Computed values

Ca₅S₄Se in I4/mmm, #139 | PET-OMAD-S (machine-learned potential) (remark: without LO-TO splitting) | highest phonon wavenumber at q = 0 (without LO–TO splitting) 305 cm⁻¹
Ge₃Sn₃S₄Se₂ in P3m1, #156 | PBEsol (remark: without LO-TO splitting) | highest phonon wavenumber at q = 0 (without LO–TO splitting) 243 cm⁻¹
MgTaCu₂ in P4/mmm, #123 | PBEsol (remark: without LO-TO splitting) | highest phonon wavenumber at q = 0 (without LO–TO splitting) 263 cm⁻¹
Ti4Ir in I4/m | r²SCAN (remark: without LO-TO splitting) | highest phonon wavenumber at q = 0 (without LO–TO splitting) 279 cm⁻¹
TaNiGa in I4mm, #107 | r²SCAN (remark: without LO-TO splitting) | highest phonon wavenumber at q = 0 (without LO–TO splitting) 230 cm⁻¹
TaNbSi in Fmmm, #69 | HISS+SOC (remark: without LO-TO splitting) | highest phonon wavenumber at q = 0 (without LO–TO splitting) 442 cm⁻¹
K₂H₂Te in C2/c, #15 | PBEsol (remark: without LO-TO splitting) | highest phonon wavenumber at q = 0 (without LO–TO splitting) 4004 cm⁻¹
ScZnGaIn in Pmmm, #47 | PBEsol (remark: without LO-TO splitting) | highest phonon wavenumber at q = 0 (without LO–TO splitting) 246 cm⁻¹
CuAg in P-3m1 | PET-OMat-S (machine-learned potential) (remark: without LO-TO splitting) | highest phonon wavenumber at q = 0 (without LO–TO splitting) 218 cm⁻¹
WMnCrAl in F4̄3m, #216 | PBEsol (remark: without LO-TO splitting) | highest phonon wavenumber at q = 0 (without LO–TO splitting) 359 cm⁻¹
LaSc₄ in I4/mmm, #139, +1.2% axial strain in the [001] direction | SevenNet-l3i5 (machine-learned potential) (remark: without LO-TO splitting) | highest phonon wavenumber at q = 0 (without LO–TO splitting) 174 cm⁻¹
MgCdZn₃Se₅ in Imm2, #44 | r²SCAN (remark: without LO-TO splitting) | highest phonon wavenumber at q = 0 (without LO–TO splitting) 330 cm⁻¹
TaW₄Nb in Cmm2, #35 | MACE-MPA-0 (machine-learned potential) (remark: without LO-TO splitting) | highest phonon wavenumber at q = 0 (without LO–TO splitting) 195 cm⁻¹
Sr2BiSbO6 in R-3 | SevenNet-0 (machine-learned potential) (remark: without LO-TO splitting) | highest phonon wavenumber at q = 0 (without LO–TO splitting) 641 cm⁻¹
TaMo₂ in Cmcm, #63 | PET-OMAD-S (machine-learned potential) (remark: without LO-TO splitting) | highest phonon wavenumber at q = 0 (without LO–TO splitting) 244 cm⁻¹
In₅As₄Sb in I4̄m2, #119, uniaxially strained by +2.4% along [001], zero transverse strain | SOGGA (remark: without LO-TO splitting) | highest phonon wavenumber at q = 0 (without LO–TO splitting) 215 cm⁻¹
NaLi3B2F10 in C2/m, +1% biaxial strain in the (001) plane, other dimensions held | HISS (remark: without LO-TO splitting) | highest phonon wavenumber at q = 0 (without LO–TO splitting) 1131 cm⁻¹
CdSe (cadmium selenide) in R3m, #160, uniaxially strained by -3% along [11̄00], zero transverse strain | Stillinger-Weber (force field) (remark: without LO-TO splitting) | highest phonon wavenumber at q = 0 (without LO–TO splitting) 267 cm⁻¹
Be2SSe in I-42d, at 12 GPa | PBEsol (remark: without LO-TO splitting) | highest phonon wavenumber at q = 0 (without LO–TO splitting) 710 cm⁻¹
tetragonal BaO2 in I4/mmm, -3% biaxial strain in the (110) plane | PBEsol (remark: without LO-TO splitting) | highest phonon wavenumber at q = 0 (without LO–TO splitting) 944 cm⁻¹; vs observed: unstrained BaO2 (I4/mmm): highest zone-centre phonon = 843 cm⁻¹ (powder, Raman)
Ni₂C in I4/mcm, #140, at a pressure of 8 GPa | HSE06 (remark: without LO-TO splitting) | highest phonon wavenumber at q = 0 (without LO–TO splitting) 503 cm⁻¹
LiCu₂VSe₄ in P4̄2m, #111 | r²SCAN (remark: without LO-TO splitting) | highest phonon wavenumber at q = 0 (without LO–TO splitting) 413 cm⁻¹
Ti₂Cr in Cmcm, #63, -2.4% axial strain in the [010] direction | r²SCAN (remark: without LO-TO splitting) | highest phonon wavenumber at q = 0 (without LO–TO splitting) 288 cm⁻¹
C40 vanadium disilicide in P6₂22, #180, -2.4% axial strain in the [112̄0] direction | CHGNet 0.3.0 (machine-learned potential) (remark: without LO-TO splitting) | highest phonon wavenumber at q = 0 (without LO–TO splitting) 317 cm⁻¹
Cd₃Zn₂SeTe₄ in R3m, #160 | PBEsol (remark: without LO-TO splitting) | highest phonon wavenumber at q = 0 (without LO–TO splitting) 193 cm⁻¹
LaRuRhAs₂ in I4̄m2, #119 | HSE06 (remark: without LO-TO splitting) | highest phonon wavenumber at q = 0 (without LO–TO splitting) 275 cm⁻¹
MgIn₂GeN₄ in I4̄2m, #121, -1.5% biaxial strain in (100), no Poisson relaxation | HSE06 (remark: without LO-TO splitting) | highest phonon wavenumber at q = 0 (without LO–TO splitting) 738 cm⁻¹
CsBrF₆ (cesium hexafluorobromate) in R3̄m, #166, +2.25% isotropic strain within the (112̄0) plane | PBEsol (remark: without LO-TO splitting) | highest phonon wavenumber at q = 0 (without LO–TO splitting) 553 cm⁻¹; vs observed: unstrained CsBrF6 (R-3): highest zone-centre phonon = 562 cm⁻¹ (powder, Raman)
Ba4SnSiO8 in Pm | PBEsol (remark: without LO-TO splitting) | highest phonon wavenumber at q = 0 (without LO–TO splitting) 857 cm⁻¹
Ga₄N₂PAs in P4̄2m, #111 | PBEsol (remark: without LO-TO splitting) | highest phonon wavenumber at q = 0 (without LO–TO splitting) 474 cm⁻¹
Ba₂AlNbO₆ (barium aluminum niobate) in Fm3̄m, #225 | optPBE-vdW (remark: without LO-TO splitting) | highest phonon wavenumber at q = 0 (without LO–TO splitting) 732 cm⁻¹
trirutile MgBi₂O₆, +2% axial strain in the [001] direction | N12 (remark: without LO-TO splitting) | highest phonon wavenumber at q = 0 (without LO–TO splitting) 629 cm⁻¹